BiSrBaI (R3m) by DFT-HSE06 → volume 44.5 Å³ per atom
CaCu4In (F-43m), +1.5% uniaxial strain along [001] by DFT-HSE06 → lowest optical phonon at the zone centre (negative if imaginary) 95.92 cm⁻¹
AlGa2ZnCa (I-4m2), +1.5% biaxial strain in the (001) plane by DFT-HSE06 → lowest optical phonon at the zone centre (negative if imaginary) 82.51 cm⁻¹
InIr3V2 (P4/mmm) by PBEsol+DMFT → largest lasting moment of a d shell in the paramagnet 0.365 μB, largest instantaneous moment of a d shell 1.859 μB, mass enhancement of the quasiparticles 1.280
AlPt (Pmma), on the lattice of CoPt by DFT-r2SCAN → mean distance to the nearest neighbour 2.576 Å, mean distance from the Al site to its 12 nearest neighbours 2.676 Å
NbTaSi3As (Cm) by SOGGA → density of states within about 0.2 eV of the Fermi level 0.556 states/eV per atom
TaZn4PN6 (Cm) by DFT-HSE06 (remark: without LO-TO splitting) → highest zone-center phonon 922 cm⁻¹
MgS (magnesium sulfide) (R3m), on the lattice of MgSe by DFT-r2SCAN → mean distance to the nearest neighbour 2.570 Å, mean distance from the S site to its 4 nearest neighbours 2.572 Å
Ni2FeTe3 (R-3c) by SevenNet-0 (machine-learned potential) → shear modulus (Hill average) 16.84 GPa, Young's modulus (Hill average) 47.86 GPa, highest zone-centre vibration of the computed cell 175.6 cm⁻¹, energy of mixing from FeTe and NiTe in the P63/mmc structure -11.04 meV/atom, Poisson's ratio (Hill average) 0.421, longitudinal speed of sound in a polycrystal 3.824 km/s
GaRuSr2N (P4/mmm) by DFT-r2SCAN → resistivity times mean free path, ρλ (along c) 14.91 10⁻¹⁶ Ω m²
K3Rb3OTe2 (Fmm2) by DFT-r2SCAN → lattice constant a 10.74 Å, lattice constant b 11.04 Å, lattice constant c 10.89 Å, density 3.316 g/cm³, mean distance to the nearest neighbour 2.838 Å
Sr3Al2O6 (tristrontium aluminate) (I4/mmm), +1.6% biaxial strain in the (001) plane by DFT-r2SCAN → energy relative to the unstrained cell 6.100 meV/atom, mean in-plane stress, positive in tension 4.816 GPa
TaCu3S2Te2 (Cmm2) by DFT-PBEsol (remark: without LO-TO splitting) → highest zone-center phonon 403 cm⁻¹
Ba2YAsO6 (Fm-3m) by DFT-r2SCAN → formation energy -2.90 eV per atom
AlCdCuS3 (Cm) by DFT-HSE06 → calculated smallest direct gap 1.971 eV
ZnMg3SeTe3 (Pmm2) by DFT-r2SCAN → electron effective mass 0.21 electron masses
CoPdAgIn (Pmmm) by DFT-HSE06 → formation energy -0.30 eV per atom
TaAlSrBaO6 (F-43m) by HSE06+BSE → binding energy of the lowest direct exciton 0.756 eV, refractive index at 589 nm with excitons 2.177
AlAuSr2 (R3m), on the lattice of Sr2PdAl by DFT-r2SCAN → resistivity times mean free path, ρλ (along c) 36.08 10⁻¹⁶ Ω m²
CaSrN4 (C2), +2% uniaxial strain along [010], other dimensions held by DFT-r2SCAN → lowest optical phonon at the zone centre (negative if imaginary) 142.2 cm⁻¹
AgIn3P2Se2 (P-4m2) by DFT-PBEsol → lowest optical phonon at the zone centre (negative if imaginary) 29.73 cm⁻¹
Cd4SnSe5 (I-4), +1% biaxial strain in the (001) plane by DFT-r2SCAN → lowest optical phonon at the zone centre (negative if imaginary) 36.67 cm⁻¹, mean electronic relative permittivity 7.071, long-wavelength refractive index (mean over directions) 2.659
GaInZn4Y6 (C2/m) by PET-OMAD-S (machine-learned potential) → shear modulus (Hill average) 29.93 GPa, Young's modulus (Hill average) 77.15 GPa, Poisson's ratio (Hill average) 0.289, longitudinal speed of sound in a polycrystal 4.089 km/s, transverse speed of sound in a polycrystal 2.228 km/s, elastic Debye temperature 262.1 K
AlGa3N4 (Amm2), +1.5% uniaxial strain along [001] by DFT-r2SCAN → calculated smallest direct gap 2.595 eV; vs observed: AlGa3N4 (alloy, P63mc): band gap = 3.95 eV (film, 106 nm, 300 K, spectroscopic ellipsometry)